DFT results

| crystal | space group | system | method | remark | result | expt. |
|---|---|---|---|---|---|---|
| ReS3SeTi | #156 | - | PBE+D3(BJ) | - | theoretical density 6.137 g/cm³; avg. NN distance rNN 2.422 Å; unit-cell parameter a 3.296 Å; length of lattice vector c 11.77 Å; mean bond length between the Ti site and its 6 nearest neighbours 2.473 Å | - |
| Se4SnZr | #10 | +1.5% biaxial strain in the (100) plane | PBE+D3(BJ) | - | strain-induced change in total energy 3.502 meV atom⁻¹; mean in-plane stress σ∥ (positive = tensile) 1.458 GPa | - |
| GaAlAs2 | P3m1 | - | DFT-r2SCAN | - | average volume per atom 22.8 A^3/atom | - |
| O4Te2Ti3 | #164 | - | DFT (LDA) | - | DOS within ~0.2 eV of EF 0.547 states/eV per atom | - |
| zinc-blende gallium arsenide | - | - | DFT-PBEsol | - | Poisson's ratio (Voigt–Reuss–Hill average) 0.254; HV (empirical estimate) 6.295 GPa; longitudinal sound velocity vl (polycrystalline) 4.920 km s⁻¹; polycrystalline transverse sound velocity 2.828 km s⁻¹; elastic-constant Debye temperature TD 328.6 K | Poisson's ratio = 0.24, Knoop hardness = 750 kgf/mm² (cubic, 298 K), longitudinal speed of sound = 5.24 km/s, transverse speed of sound = 3.35 km/s (single crystal, 300 K, piezoelectrically active shear mode), Debye temperature = 344 K (cubic) |
| GeNbSiZr | #25 | - | PET-MAD-S 1.6 (machine-learned potential) | - | softest optical mode frequency at q = 0 (negative if unstable) 29.75 cm-1 | - |
| 1T-hafnium disulfide | - | - | DFT-HSE06 | - | computed minimum direct band gap 2.686 eV | - |
| Al6NP5 | #157 | - | PET-OMAD-S (machine-learned potential) | - | softest optical mode frequency at q = 0 (negative if unstable) 92.57 cm-1 | - |
| chromium nitride | #139 | +1% biaxial strain in the (001) plane | DFT-PBEsol | - | average volume per atom 8.6 A^3/atom | unstrained CrN (Fm-3m): volume = 8.92 Å³/atom (diffraction) |
| Se4SiSn | #82 | - | DFT-r2SCAN | - | computed minimum direct band gap 2.068 eV | - |
| BaGeHfO6Sr | #216 | - | DFT-PBEsol | doubtful | hole effective mass (harmonic mean over directions) 1.136 mₑ | - |
| NbSTe | #187 | P-6m2 order with 5% unlike pairs | DFT (LDA) | doubtful | DOS within ~0.4 eV of EF 0.773 states/eV per atom | - |
| Al3Ga3In2N8 | #6 | - | MACE-MPA-0 (machine-learned potential) | - | ΔHf -0.68 eV per atom | - |
| BrClRb2 | #123 | on the lattice of Cs2ClBr | DFT-PBE | - | computed minimum direct band gap 3.761 eV | - |
| Hg3Te4Zn | #115 | +2.4% biaxial strain in the (001) plane | PET-OMAD-S (machine-learned potential) | - | average volume per atom 33.3 A^3/atom | - |
| AlPtW6 | #115 | - | DFT-PBEsol | - | DOS within ~0.4 eV of EF 0.651 states/eV per atom | - |
| AsNb2O10Ta | #6 | at 12 GPa | DFT-r2SCAN | - | effective mass of electrons 0.71 mₑ | - |
| Ga2Ge2Te5 | #164 | on the lattice of Ge2Sc2Te5 | DFT (LDA) | doubtful | DOS within ~0.2 eV of EF 0.371 states/eV per atom | - |
| hexagonal close-packed yttrium | - | -1.2% biaxial strain in the (0001) plane | MEAM (force field) | - | average volume per atom 32.7 A^3/atom | unstrained Y (P63/mmc): volume = 33.01 Å³/atom (diffraction) |
| Ga4TeSeS2 | P3m1 | - | PET-OMAD-S+D3(BJ) (machine-learned potential) | without LO-TO splitting | highest phonon wavenumber at q = 0 (without LO–TO splitting) 326 cm-1 | - |
| anatase (titanium dioxide) | - | +1.5% biaxial strain in the (001) plane | GW (G₀W₀@PBEsol) | - | computed minimum direct band gap 3.952 eV | unstrained TiO2 (anatase, I41/amd): smallest direct gap = 3.5 eV |
| Pb2SeTe | P4/mmm | - | AM05 | - | average volume per atom 31.4 A^3/atom | - |
| Si2ZrTiO8 | Pmm2 | - | DFT-PBEsol | - | average volume per atom 11.0 A^3/atom | - |
| Al5W | #182 | - | DFT-PBEsol | - | DOS within ~0.4 eV of EF 0.181 states/eV per atom | - |
| WMo3S4Se4 | Pm | -2% biaxial strain in the (001) plane | GFN1-xTB (tight binding) | doubtful: it relaxed to a cell whose proportions differ from the given one's by over 8% | effective mass of electrons 0.98 mₑ | - |
| GeSi3 | #44 | +1% biaxial strain in the (010) plane | Tersoff (force field) | without LO-TO splitting | highest phonon wavenumber at q = 0 (without LO–TO splitting) 517 cm-1 | Si0.75Ge0.25 (diamond-type random alloy, Fd-3m): highest zone-centre phonon = 502 cm⁻¹ (film, 300 K, Raman scattering) |
| GaInSb2 | #156 | - | PET-MAD-S 1.6 (machine-learned potential) | - | bulk modulus 44 GPa | - |
| BiGa4Sb3 | #115 | - | PBE+D4 | without LO-TO splitting | highest phonon wavenumber at q = 0 (without LO–TO splitting) 251 cm-1 | - |
| FeMnPt6 | #123 | +1% biaxial strain in the (001) plane | DFT-PBE | - | average volume per atom 15.2 A^3/atom | - |
| Ag2GePbTe4 | #40 | - | HSE06@PBE | - | computed energy band gap 1.00 eV | - |
| InSn | Cmme | -1.5% biaxial strain in the (100) plane | DFT-PBEsol | - | DOS within ~0.2 eV of EF 0.478 states/eV per atom; avg. Fermi velocity vF 10.29 10⁵ m/s | - |
| FeNbO6Pb2 | #25 | spins alternating (100) planes | DFT-r2SCAN | - | total magnetic moment per atom 0.00 μ_B/atom | - |